Compound & Space group & Case & Method & Remark & Result & experiment \\
\hline
OsRuN4 & P2/m & 1 + 1 superlattice & HSEsol & - & volume per atom 8.7 Å3/atom & - \\
WCo₅ & Cmmm & - & PBEsol+DMFT & - & long-time d-shell moment in the paramagnet (maximum over sites) 0.385 μB; maximum instantaneous local moment of a d shell 1.502 μB; quasiparticle mass enhancement 1.640 & - \\
Ti₄Ga₂GeC & P-3m1 & 1/1 SL & PBEsol & - & heat of formation -0.59 eV atom⁻¹ & - \\
Nb₂Co₂SiGe & P2₁/m & 2/2 SL & r²SCAN & - & heat of formation -0.58 eV atom⁻¹ & - \\
CaTlSCl & - & sheet, two layers, parallel, Tl over Cl & r2SCAN+rVV10 & doubtful & ionization potential (IP) 7.25 eV & - \\
ZrS₂ & R-3m & - & r2SCAN+rVV10 & - & cell length a 3.676 Å; c 35.52 Å; crystal density 3.724 g cm⁻³; mean distance to the closest neighbouring atom 2.566 Å; mean interatomic distance between sulfur and its 3 nearest neighbouring atoms 2.566 Å & ZrS2 (phase not stated): density = 3.87 g/cm³ (hexagonal) \\
SrGeN & P4/nmm & - & r²SCAN & - & B_0 70 GPa & - \\
Cs₂PdBi₂ & Cmcm & - & AM05 & doubtful: it includes the strain energy of another functional's geometry & heat of formation -0.46 eV atom⁻¹ & - \\
LaGaTeSe & Pm & 4/4 SL & HSE06 & - & theoretical bandgap energy 1.79 eV & - \\
Ru₃Co₂Ni & P3m1 & - & MACE-MPA-0 (machine-learned potential) & - & B_0 235 GPa & - \\
SnAt₂ & - & sheet, double layer, interlayer rotation 180°, At–At eclipsed across the interface & r²SCAN & - & EA 3.75 eV & - \\
NbCoSi & Pnma & - & optB86b-vdW & - & electronic density of states near the Fermi level (within about 0.4 eV) 0.543 states/eV per atom & - \\
Pt2B & Pnnm & - & PBEsol & - & transverse elastic wave velocity in the polycrystal 1.942 km/s; elastic-constant Debye temperature T_D 278.6 K & - \\
MoWFe₆ & C2/m & 2/2 SL & EAM (force field) & - & B_0 208 GPa & - \\
LaRh₂Si₂O & I4/mmm & - & SevenNet-l3i5 (machine-learned potential) & - & heat of formation -1.28 eV atom⁻¹ & - \\
Hf2Zr2FeCoNi2 & Amm2 & 1 + 1 superlattice & r2SCAN+rVV10 & - & electronic density of states near the Fermi level (within about 0.4 eV) 0.791 states/eV per atom & - \\
Pb2H2O2ClBr & P3m1 & - & LDA & - & hole conductivity effective mass (directional harmonic mean) 1.832 m_e & - \\
Sc₄InGaS₂ & P-6m2 & 1/1 SL & r²SCAN & - & electronic density of states near the Fermi level (within about 0.4 eV) 0.522 states/eV per atom & - \\
KRuO₃ & Pm-3m & - & BLYP & - & electronic density of states near the Fermi level (within about 0.4 eV) 0.755 states/eV per atom & - \\
Fe₂Co₄AlGa & P4/nmm & 2/2 SL & r²SCAN & - & crystal density 8.125 g cm⁻³; mean distance to the closest neighbouring atom 2.450 Å; cell length a 4.002 Å; c 11.33 Å; mean interatomic distance between gallium and its 8 nearest neighbouring atoms 2.454 Å; mean interatomic distance between aluminum and its 8 nearest neighbouring atoms 2.449 Å & - \\
ZrTiSe₄ & C2/m & - & HSE06+D3(BJ) & - & heat of formation -1.39 eV atom⁻¹ & - \\
VCrN & P31m & 1/1 SL & PET-OMat-S (machine-learned potential) & - & B_0 262 GPa & - \\
CoPdGe₂ & Pmc2₁ & 1/1 SL & PBEsol & - & electronic density of states near the Fermi level (within about 0.4 eV) 0.384 states/eV per atom; frequency of the highest optical mode at Γ in the computed cell 291.3 cm⁻¹ & - \\
1T-ZrTe₂ & P-3m1 & - & r2SCAN+rVV10 & - & electronic density of states near the Fermi level (within about 0.4 eV) 0.262 states/eV per atom & - \\
TaNbSe₂S₂ & Pm & 2/2 SL & rVV10 & - & heat of formation -0.94 eV atom⁻¹ & - \\
LiLuPdSi & F-43m & - & HSE06 & - & hole conductivity effective mass (directional harmonic mean) 0.203 m_e & - \\
MgAl₂Se₄ & P-42m & - & SCAN & - & m_e* 0.23 m_e & - \\
La₂AuZnSiGe & P-6m2 & 1/1 SL & r²SCAN & - & heat of formation -0.87 eV atom⁻¹ & - \\
CoRhIn4 & Pmmm & 2 + 2 superlattice & PBEsol & - & heat of formation -0.16 eV atom⁻¹ & - \\
CrMoB₃ & C2/m & 2/2 SL & r²SCAN & doubtful: it includes the strain energy of another functional's geometry & heat of formation -0.35 eV atom⁻¹ & - \\
TaWS₄ & R3m & 2/2 SL & LDA & - & electronic density of states near the Fermi level (within about 0.4 eV) 0.330 states/eV per atom & - \\
SnAu & P6/mmm & 4/4 SL & PBEsol & - & volume per atom 22.3 Å3/atom & SnAu (P63/mmc): volume = 22.35 Å³/atom (diffraction) \\